Simulation summary

PbSnSSe (Pm) ((001) biaxial strain, ε = -1%) was studied in B3PW91, where its theoretical minimum direct energy gap equals 1.773 eV.

Within r²SCAN, a 2D sheet of HfTiS2Se2 (uniaxial strain εxx = +1.5%, x ∥ shortest lattice vector) is found to have a total energy per atom referenced to zero strain of 1.863 meV atom⁻¹ and a σ2D (uniaxial, tensile positive) of 1.136 N/m.

Within GGA-PBEsol, ordered W0.5Mo0.5 (Ama2) is found to have a DOS near EF (about ±0.2 eV) of 0.505 states/eV per atom.

NbW3S8 (P-6m2) was studied in GFN1-xTB (tight binding), where its cell volume per atom equals 17 Å³ per atom.

YScGa2O6 (P-3m1) (+3% equibiaxial strain in (10-10), other strain components zero) was studied in r²SCAN, where its hole effective mass (harmonic mean over directions) equals 1.245 m_0, its total energy per atom referenced to zero strain equals 25.57 meV atom⁻¹ and its mean in-plane stress σ∥ (positive = tensile) equals 11.30 GPa.

AgVS3 (R3c) was studied in r²SCAN, where its theoretical minimum direct energy gap equals 0.445 eV.

As measured, In (I4/mmm) has a volume of 25.49 Å³/atom (diffraction). body-centered tetragonal indium was studied in GGA-PBE, where its cell volume per atom equals 28 Å³ per atom.

NaLaZr2O6 (Cmmm) was studied in MACE-MPA-0 (machine-learned potential), where its lowest ω_opt(Γ) (< 0 if imaginary) equals -122.7 cm^-1.

Within DFT-LDA, TaWSe4 (P-6m2) (+1% biaxial strain in the (0001) plane) is found to have a DOS near EF (about ±0.2 eV) of 0.428 states/eV per atom.

tetragonal lanthanum oxychloride (P4/nmm) was studied in GGA-PBEsol, where its GH equals 38.86 GPa, its aggregate Young's modulus Y (VRH) equals 100.5 GPa, its C11 equals 145.4 GPa, its C12 equals 52.29 GPa and its C13 equals 58.19 GPa.

Within mBJ, Al5P2As2Sb (I-4m2) (remark: doubtful) is found to have an electron effective mass of 0.50 m_0.

Hf4SSe5Te2 (P3m1) (using the Pt4SSe5Te2 cell parameters) was studied in r²SCAN, where its DOS near EF (about ±0.4 eV) equals 0.177 states/eV per atom.

In2GaAl4Sb7 (Imm2) was studied in GGA-PBE, where its density equals 4.690 g/cm^3, its average nearest-neighbor distance ⟨dNN⟩ equals 2.719 Å, its a-axis length equals 4.485 Å, its cell length b equals 31.37 Å, its c lattice constant equals 6.341 Å and its mean distance between the antimony site and the 4 closest atoms equals 2.747 Å.

As measured, Nd2PdO4 (I4/mmm) has a = 4.002, c = 12.44 Å (X-ray powder diffraction). Nd2PdO4 (I4/mmm) was studied in GGA-PBE (remark: doubtful), where its average nearest-neighbor distance ⟨dNN⟩ equals 2.078 Å, its a-axis length equals 3.976 Å, its c lattice constant equals 12.74 Å and its mean distance between the palladium site and the 4 closest atoms equals 1.988 Å.

silver lanthanum tungstate (LaAgW2O8) (C2/m) was studied in PW91, where its electron effective mass equals 1.57 m_0.

LuAg2In (Fm-3m) was studied in PET-OMat-S (machine-learned potential), where its cell volume per atom equals 21 Å³ per atom.